DFT results

Within PET-MAD-S 1.6 (machine-learned potential), BeHgGe₂N₄ (space group C222, orthorhombic) (remark: without LO-TO splitting) is found to have a highest zone-center phonon frequency of 984 cm-1.

Y₄AsSb₂Se (space group P2/m, monoclinic) was studied in HSE06, where its bulk modulus equals 72 GPa.

Nb₄Co₃Ni₃Cu₂ (space group Pm, monoclinic) was studied in PET-MAD-S 1.6 (machine-learned potential), where its volume equals 12.8 Å³/atom.

BiSe₂ (space group C2/m, monoclinic) (biaxially strained by +1.5% in the (001) plane) was studied in rev-vdW-DF2, where its hole mass (harmonic mean over directions) equals 0.221 m_e, its energy relative to the unstrained cell equals 3.634 meV/atom and its mean in-plane stress, positive in tension equals 1.404 GPa.

Within PBEsol, Sc4LiAg3 (space group P4/mmm) is found to have a computed band gap of 0.00 eV.

SbS (space group C2/m, monoclinic) was studied in HSE06+D3(BJ), where its density of states within about 0.2 eV of the Fermi level equals 0.055 states/eV per atom.

Fe₂Co₇Ni₃ (space group Cm, monoclinic) was studied in BEEF-vdW, where its density of states within about 0.4 eV of the Fermi level equals 1.004 states/eV per atom, its spin polarisation near the Fermi level equals -62.61 % and its largest spin moment on one atom equals 2.557 μB.

MnSi (space group Pm-3m, cubic) was studied in optB88-vdW, where its bulk modulus equals 220 GPa. In the lab, MnSi (P213) shows a bulk modulus of 167 GPa (X-ray diffraction in a diamond anvil cell).

Within r²SCAN+D3(BJ), C5H12N2S (space group P21/c) (at 0.5 GPa) is found to have a lattice constant a of 8.785 Å, a lattice constant b of 9.635 Å, a density of 1.311 g/cm³, a mean distance to the nearest neighbour of 1.120 Å, a shortest distance from N to its first shell of neighbours of 1.021 Å and a longest distance from N to its first shell of neighbours of 1.022 Å.

UCuGa (space group P-62m, hexagonal) was studied in PBEsol, where its volume equals 17.2 Å³/atom.

CrAu₂Ni (space group I-4m2, tetragonal) (uniaxially strained by -2.4% along [110]) was studied in PBEsol, where its density of states within about 0.4 eV of the Fermi level equals 0.877 states/eV per atom, its largest spin moment on one atom equals 3.131 μB, its energy relative to the unstrained cell equals 6.312 meV/atom and its uniaxial stress, positive in tension equals -6.052 GPa.

TaNb2SiC4 (space group P3m1) (P3m1 order with 40% unlike pairs) was studied in BEEF-vdW, where its density of states within about 0.4 eV of the Fermi level equals 0.419 states/eV per atom.

Within SCAN, TaAu (space group P4/mmm, tetragonal) is found to have a density of states within about 0.2 eV of the Fermi level of 0.578 states/eV per atom and a mean Fermi velocity of 7.016 10⁵ m/s.

Cd₃Se₂Te (space group P31m, trigonal) was studied in r2SCAN, where its volume equals 30.9 Å³/atom.

Within LDA, Hf₂TaSe₆ (space group R-3, rhombohedral) (remark: doubtful: it includes the strain energy of another functional's geometry) is found to have a formation energy of -1.12 eV/atom.

Cr₂Co₃Ir₃ (space group Fmmm, orthorhombic) (+2.25% strain along [100], no Poisson relaxation) was studied in r2SCAN (remark: doubtful), where its density of states within about 0.2 eV of the Fermi level equals 0.755 states/eV per atom, its spin polarisation near the Fermi level equals -46.58 % and its largest spin moment on one atom equals 2.803 μB.